## Mg3ZrRh4 (P4/mmm)
DFT-PBEsol results
energy of formation: -0.63 eV per atom

## Li₂TiI₆ (R-3)
r2SCAN+rVV10+SOC results
energy of formation: -1.34 eV per atom

## WMoSi₂C₄ (P3m1)
DFT-PBEsol results
energy of formation: 0.19 eV per atom

## Cd₂MnTe₃ (P6₃mc)
hybrid DFT (HSE06) results
remark: not the ground state
energy of formation: -0.64 eV per atom

## Ga3InS6 (R3)
DFT-PBEsol results
energy of formation: -0.57 eV per atom

## LiTiRhPb (F-43m)
DFT-PBEsol results
energy of formation: -0.44 eV per atom

## CsIrS₂ (R-3m)
TPSS results
energy of formation: -0.29 eV per atom

## LaAu₄Pd (F-43m)
DFT (LDA) results
energy of formation: -0.50 eV per atom

## ScGa₂ (Cmcm)
r2SCAN+D3(BJ) results
energy of formation: -0.50 eV per atom

## RbSi2N2I3 (Pmmn)
DFT (r2SCAN) results
remark: doubtful: it includes the strain energy of another functional's geometry
energy of formation: -0.31 eV per atom

## K₂AuBr₄ (P4/mmm)
optB88-vdW results
remark: doubtful: it includes the strain energy of another functional's geometry
energy of formation: -1.35 eV per atom

## Sr₂Li₂HfSe₅ (C2/m)
MACE-MPA-0+D3(BJ) (machine-learned potential) results
energy of formation: -1.67 eV per atom

## Ag₂ScBO₄ (I-4)
DFT-PBEsol results
energy of formation: -1.82 eV per atom

## Fr2MoAgI6 (Fm-3m)
DFT-PBEsol results
energy of formation: -0.86 eV per atom

## CaLaCdCu (F-43m)
vdW-DF-C09 results
energy of formation: -0.16 eV per atom

## BeNa₂I₃Br (Cm)
DFT-PBEsol results
energy of formation: -1.19 eV per atom

## Cu₃TaSe₂Te₂ (Cmm2)
DFT-PBEsol results
energy of formation: -0.35 eV per atom

## AgCu2InSe4 (I-42m)
PET-MAD-S 1.6 (machine-learned potential) results
energy of formation: -0.32 eV per atom

## Li4S3OH4 (Pm)
hybrid DFT (HSE06) results
energy of formation: -1.01 eV per atom

## BaAgO2 (Cmmm)
hybrid DFT (HSE06) results
remark: doubtful: it includes the strain energy of another functional's geometry
energy of formation: -1.27 eV per atom

## Ag₃AuSe₂ (R32)
r2SCAN-L results
remark: doubtful: it includes the strain energy of another functional's geometry
energy of formation: -0.10 eV per atom
experimental value: Ag3AuSe2 (I4132): formation enthalpy -77.17 kJ/mol (powder, 298.15 K, EMF of solid-state galvanic cells)

## AlTeSe (P1)
AM05 results
remark: doubtful: it includes the strain energy of another functional's geometry
energy of formation: -0.42 eV per atom

## HfAg (P2₁/m)
hybrid DFT (HSE06) results
energy of formation: 0.13 eV per atom

## Cu₃PSe₄ (P-43m)
DFT-PBEsol results
energy of formation: -0.11 eV per atom